DFT (LDA) gives RuRhCo2Al4 (space group I4/mmm) (-1.5% biaxial strain in the (001) plane) an electronic density of states near the Fermi level (within about 0.2 eV) of 0.281 states/eV per atom. DFT-HSE06 gives lead telluride (space group P63/mmc) (+1% uniaxial strain along [0001]) a volume per atom of 35.2 Å^3/atom. Measurements on unstrained PbTe (Fm-3m) find a volume of 33.73 Å³/atom (diffraction).